DFT results

Crystal, Space group, System, Functional, Remark, Result, measured
ZrMnRhGe, F-43m, -, PBEsol, -, bulk modulus 204 GPa, -
HfMo2N5Ti2, R3m, -, r2SCAN, -, energy of formation -1.2 eV/atom, -
C22H12N2O2S, P-1, at 2 GPa, r2SCAN+D3(BJ), -, volume 9 Å³/atom, "C22H12N2O2S (P-1) at ambient pressure: volume 10.21 Å³/atom (173 K, diffraction)"
CdP2, Pna21, at 3 GPa, HSE06, -, computed smallest direct gap 2.539 eV; hole mass (harmonic mean over directions) 0.542 m_e, "CdP2 (P43212) at ambient pressure: band gap 2.06 eV (single crystal, 300 K)"
IrLa2O5, I4/m, -1.6% (100) biaxial strain, MACE-MPA-0 (machine-learned potential), -, "energy relative to the unstrained cell 4.612 meV/atom; mean in-plane stress, positive in tension -3.146 GPa", -
C18H12N4, P-1, -1.5% (001) biaxial strain, rVV10, -, "energy relative to the unstrained cell 0.280 meV/atom; mean in-plane stress, positive in tension -0.281 GPa", -
monoclinic Ag2CO3, -, +1% [001] uniaxial strain, MGGAC, -, computed smallest direct gap 1.702 eV, -
Ba2Na2O2S4U, P-1, -, r2SCAN, -, volume 23 Å³/atom, "volume 22.92 Å³/atom (100 K, diffraction)"
Nb3Co4Ge4, Immm, -, BEEF-vdW, -, energy of formation -0.3 eV/atom, -
AuCeOS, Cmme, "[010], [001] shear strain component = +1.8%", PBEsol, -, spin polarisation near the Fermi level 77.44 %; largest spin moment on one atom 0.726 μB; energy relative to the unstrained cell 0.236 meV/atom; shear stress 0.218 GPa, -
Fe2CoGe, F-43m, -, PBEsol, -, volume 11 Å³/atom, -
GeN2Sc3, P63/mmc, -, AM05, doubtful: it includes the strain energy of another functional's geometry, energy of formation -1.8 eV/atom, -
N3NbSr2, C2/c, +1% (001) biaxial strain, HSE06, -, longest distance from Sr to its first shell of neighbours 2.829 Å; strain normal to the (001) plane -0.608 %, -
NiS2, P63mc, -, r2SCAN+D3(BJ), -, volume 16 Å³/atom, NiS2 (Pa-3): volume 15.33 Å³/atom (diffraction)
TiWMn, I4mm, -, r2SCAN, -, density of states within about 0.2 eV of the Fermi level 0.391 states/eV per atom; mean Fermi velocity 5.570 10⁵ m/s, -
HgS, P63/mmc, -, r2SCAN, -, density of states within about 0.2 eV of the Fermi level 0.198 states/eV per atom; mean Fermi velocity 3.731 10⁵ m/s, -
TaW6, C2/m, -, GFN1-xTB (tight binding), without LO-TO splitting, top optical phonon 238 cm-1, -
Al2As3B3Sb2, Imm2, -, LDA, -, density of states within about 0.2 eV of the Fermi level 0.073 states/eV per atom, -
Ag3Co2Ru, P3m1, -, PET-OMat-S (machine-learned potential), -, energy of formation 0.3 eV/atom, -
Sr4PBiS, I4mm, at 1 GPa, HSE06, -, lattice constant a 5.375 Å; lattice constant c 16.65 Å; density 4.299 g/cm³; mean distance to the nearest neighbour 2.910 Å; shortest distance from S to its first shell of neighbours 2.696 Å; longest distance from S to its first shell of neighbours 3.057 Å, -
Zr4TiNbN6, Amm2, -, r2SCAN, -, computed band gap 0.0 eV, -
AgAu2In, I4/mmm, -, r2SCAN, -, computed band gap 0.0 eV, -
C14H12O8S4, P-1, +2% (001) biaxial strain, rVV10, -, hole mass (harmonic mean over directions) 2.241 m_e, -
Hf3In5, Pmmm, -, SevenNet-l3i5 (machine-learned potential), -, lowest optical phonon at the zone centre (negative if imaginary) 50.82 cm⁻¹, -